Calculated properties

When Cu4NiAl5 (No. 123) is calculated with vdW-DF-C09, the volume is 12.8 Å3/atom. When Ir7Sn (No. 225) (uniaxially strained by +2.4% along [110]) is calculated with DFT (PBEsol), the volume is 14.8 Å3/atom. We ran MACE-MPA-0 (machine-learned potential) on MgCuAs (I41md) and found that its volume is 18.3 Å3/atom. In the lab, MgCuAs (P4/nmm) shows a volume of 16.31 Å³/atom (diffraction). We ran DFT (r2SCAN) on Au5Ag4Sb (No. 156) and found that its volume is 20.5 Å3/atom.